First-principles data

HSE gives tetragonal Cu8Co [I4/mmm] a volume per atom of 12.1 A^3/atom. r2SCAN+rVV10 gives hexagonal MoTe2 (uniaxial strain ∥ [11-20]: +1%) (remark: without LO-TO splitting) a highest Γ-point phonon frequency of 292 cm⁻¹. When unstrained MoTe2 (P63/mmc) is measured, the highest zone-centre phonon is 290 cm⁻¹ (micro-Raman). TM gives tetragonal SnAl2MgAs4 [I-42m] an electron band mass of 0.37 m_0. HSE predicts that Cd2InPN4 [Pmn21] has a calculated energy gap of 1.47 eV.